Computed values

Tl6SI4 (space group P4/mnc), structure relaxed with r2SCAN+rVV10 by PBE0 → calculated E_gap 2.6 eV [observed: band gap = 2.1 eV]
Pb3Bi2S6 (space group Cmcm) by revPBE (remark: it relaxed far from the starting structure) → calculated minimum direct energy gap 0.83 eV
rock-salt SrSe (space group Fm-3m), on the r2SCAN+rVV10 structure by HSE (remark: on the structure from r²SCAN+rVV10) → electronic part of the relative permittivity (εel) 4.67 [observed: electronic permittivity = 4.9 (rock-salt)]
Li(H2SeO3)(HSeO3) (space group Pc) by DFT-LDA → calculated minimum direct energy gap 4.39 eV [observed: optical gap = 4.9 eV (single crystal, 298 K, approximate value, optical absorption edge)]
TaCl4 (space group C2/m) by HSE06+D3 → enthalpy of formation -1.5 eV/atom [observed: formation enthalpy = -705 kJ/mol (monoclinic, 298 K)]
FeOCl (space group Pmmn), on the r2SCAN+U+rVV10 structure by HSE → calculated minimum direct energy gap 2.94 eV
YbAs (space group Fm-3m) by HSE06+D3 → calculated E_gap 0.0 eV [observed: band gap = 0 eV (a metal, no gap)]
NaCaB5O6(OH)6·5H2O (space group P-1) by SCAN → average volume per atom 8 Å³ per atom [observed: volume = 8.61 Å³/atom (diffraction)]
LiCuVO4 (space group Imma) by revPBE+D3 → Cu spin magnetic moment ms 0.59 Bohr magnetons [observed: ordered moment = 0.31 μB (orthorhombically distorted inverse spinel, single crystal, for Cu, elastic neutron diffraction)]
MnBr2 (space group P-3m1) by r²SCAN+rVV10 → average volume per atom 26 Å³ per atom
LaCuOTe (space group P4/nmm) by HSE → enthalpy of formation -2.1 eV/atom
K2ReH9 (space group P-62m) by r²SCAN → E_coh 2.84 eV/atom